Co2 Ta1 in Fd-3m, at 6 GPa by PBEsol -> length of lattice vector a 6.597 Å, ρ 13.83 g/cc, average nearest-neighbor distance ⟨d_NN⟩ 2.466 Å, d_min(Ta–first shell) 2.735 Å, distance from Ta to its farthest first-shell neighbor 2.856 Å, volume strain ε_V -2.089 % [lab value: Co2 Ta1 (α, MgZn2 type, P63/mmc) at ambient pressure: density = 12.73 g/cm³ (X-ray density, X-ray diffraction); Co2 Ta1 (β, C15 Cu2Mg type, Fd-3m) at ambient pressure: a = 6.72 Å (high-temperature phase)]
C10H16N2O2 in P-1, at 1.5 GPa by r2SCAN+D3(BJ) -> length of lattice vector a 5.225 Å, b-axis length 6.625 Å, c lattice constant 6.867 Å, ρ 1.487 g/cc, average nearest-neighbor distance ⟨d_NN⟩ 1.088 Å, d_min(C–first shell) 1.080 Å [lab value: C10H16N2O2 (P-1): a = 5.706, b = 6.76, c = 7.077 Å (single crystal, 150 K, single-crystal X-ray diffraction, on the paper's own axes)]
Sr3MnN3 in P63/m, no spin by r2SCAN -> length of lattice vector a 7.698 Å, c lattice constant 5.227 Å, ρ 4.455 g/cc, average nearest-neighbor distance ⟨d_NN⟩ 2.119 Å [lab value: Sr3MnN3 (P63/m): a = 7.642 Å]
Ag2HgPbS2Te2 in C2 by r2SCAN -> length of lattice vector a 13.81 Å, b-axis length 6.153 Å, c lattice constant 6.218 Å, ρ 6.589 g/cc, average nearest-neighbor distance ⟨d_NN⟩ 2.606 Å, conventional unit cell angle β 115.9 deg
Ir1 Mo1 O5 in Amm2 by r2SCAN -> length of lattice vector a 3.761 Å, b-axis length 3.922 Å, c lattice constant 12.39 Å, ρ 6.690 g/cc, average nearest-neighbor distance ⟨d_NN⟩ 1.885 Å, d_min(O–first shell) 1.769 Å
P5 Rh5 Ta4 in I-4, at 4 GPa by HSE06 -> length of lattice vector a 9.004 Å, c lattice constant 5.784 Å, ρ 9.867 g/cc, average nearest-neighbor distance ⟨d_NN⟩ 2.448 Å, avg. 1NN shell distance (Rh site) 2.472 Å
Mo2 Re2 S1 Se7 in Cm by r2SCAN+D3(BJ) -> length of lattice vector a 26.55 Å, b-axis length 3.218 Å, c lattice constant 5.777 Å, ρ 7.921 g/cc, average nearest-neighbor distance ⟨d_NN⟩ 2.479 Å, conventional unit cell angle β 102.6 deg
α-Zn₃P₂ by r2SCAN -> length of lattice vector a 8.033 Å, c lattice constant 11.32 Å, ρ 4.694 g/cc, average nearest-neighbor distance ⟨d_NN⟩ 2.342 Å, d_min(P–first shell) 2.314 Å, distance from P to its farthest first-shell neighbor 2.588 Å [lab value: a = 8.11, c = 11.47 Å (Zn3P2 type), density = 4.55 g/cm³ (288 to 298 K)]
Fe4 Ga2 Ni1 in R-3m by PBEsol -> length of lattice vector a 4.006 Å, c lattice constant 17.54 Å, ρ 8.614 g/cc, average nearest-neighbor distance ⟨d_NN⟩ 2.428 Å, d_min(Fe–first shell) 2.364 Å, distance from Fe to its farthest first-shell neighbor 2.895 Å
Mn1 S1 in P4₂/mnm, at 10 GPa by PBEsol -> length of lattice vector a 6.525 Å, c lattice constant 2.977 Å, ρ 4.559 g/cc, average nearest-neighbor distance ⟨d_NN⟩ 2.164 Å, d_min(Mn–first shell) 2.163 Å, distance from Mn to its farthest first-shell neighbor 2.181 Å [lab value: Mn1 S1 (Fm-3m) at ambient pressure: density = 4 g/cm³]
1T-ZrTe₂ in P-3m1 by r2SCAN+D3(BJ) -> length of lattice vector a 3.983 Å, c lattice constant 6.706 Å, ρ 6.243 g/cc, average nearest-neighbor distance ⟨d_NN⟩ 2.902 Å, d_min(Zr–first shell) 2.902 Å, distance from Zr to its farthest first-shell neighbor 2.902 Å [lab value: a = 3.956, c = 6.657 Å, density = 6.38 g/cm³]
Cd1 Mg1 O6 Zn4 in P3, +1.5% biaxial strain in the (0001) plane by HSE06 -> length of lattice vector a 5.840 Å, c lattice constant 5.204 Å, ρ 5.339 g/cc, average nearest-neighbor distance ⟨d_NN⟩ 1.999 Å, d_min(O–first shell) 1.954 Å, distance from O to its farthest first-shell neighbor 2.258 Å
V3Co in Pm-3n by r2SCAN -> length of lattice vector a 4.615 Å, ρ 7.153 g/cc, average nearest-neighbor distance ⟨d_NN⟩ 2.376 Å, d_min(V–first shell) 2.308 Å, distance from V to its farthest first-shell neighbor 2.826 Å [lab value: a = 4.675 Å (cubic)]
Ag2 Mn1 O6 Se1 in R3, spins parallel by PBEsol -> length of lattice vector a 4.957 Å, c lattice constant 16.49 Å, ρ 6.325 g/cc, average nearest-neighbor distance ⟨d_NN⟩ 1.940 Å
Ca2 Ge3 Mg1 Pt4 in P-4m2, -3% biaxial strain in the (110) plane by r2SCAN -> length of lattice vector a 4.286 Å, c lattice constant 10.36 Å, ρ 9.666 g/cc, average nearest-neighbor distance ⟨d_NN⟩ 2.612 Å, d_min(Ge–first shell) 2.418 Å, distance from Ge to its farthest first-shell neighbor 2.577 Å
Ba2 Ni3 Pt1 in R-3m, +1% uniaxial strain along [0001] by r2SCAN -> length of lattice vector a 5.430 Å, c lattice constant 13.24 Å, ρ 9.517 g/cc, average nearest-neighbor distance ⟨d_NN⟩ 2.862 Å, d_min(Ba–first shell) 3.173 Å, distance from Ba to its farthest first-shell neighbor 3.324 Å